{"formula": "MnIr₃", "sg": "P4/mmm", "xc": "PET-OMat-S (machine-learned potential)", "remark": "not the ground state", "V/N [Å³ per atom]": 13.9}
{"formula": "BaMg₂O₃", "sg": "Immm", "xc": "r²SCAN", "V/N [Å³ per atom]": 13.2}
{"formula": "alpha-WCl₆", "case": "at 8 GPa", "xc": "r2SCAN+D3(BJ)", "V/N [Å³ per atom]": 20.0, "experimental value": "WCl6 (R-3) at ambient pressure: volume = 25.50 Å³/atom (diffraction)"}
{"formula": "SrCaHgGe", "sg": "I4̄m2", "xc": "MACE-MPA-0 (machine-learned potential)", "V/N [Å³ per atom]": 28.1}
{"formula": "PtSSe", "sg": "P3m1", "case": "at 2 GPa", "xc": "HSE06+D3(BJ)", "V/N [Å³ per atom]": 17.3}
{"formula": "CaNiGeH", "sg": "P4/nmm", "xc": "MACE-MPA-0 (machine-learned potential)", "V/N [Å³ per atom]": 15.2, "experimental value": "volume = 15.52 Å³/atom (diffraction)"}
{"formula": "wolframite-type ScNbO₄", "sg": "P2/c", "case": "+2% strain applied along the [001] axis", "xc": "r2SCAN+SOC", "V/N [Å³ per atom]": 11.7}
{"formula": "YRuIrGa₂", "sg": "I4̄m2", "xc": "SOGGA", "V/N [Å³ per atom]": 17.3}